First-principles data

VSn3S7Te (R3m) was studied in DFT-PBE, where its mass per unit volume equals 4.267 g/cm3, its mean distance to the closest neighbouring atom equals 2.516 angstrom, its lattice parameter a equals 7.690 angstrom, its unit-cell edge length c equals 17.31 angstrom and its average V-site bond length (6 nearest neighbors) equals 2.404 angstrom.
Within PET-MAD-S 1.6+D3(BJ) (machine-learned potential), alpha-AlH<sub>3</sub> (under an applied pressure of 1.5 GPa) is found to have a volume per atom of 7.8 Å3/atom. In experiments on AlH3 (Pnnm) at ambient pressure, the volume is 9.52 Å³/atom (293 K, diffraction).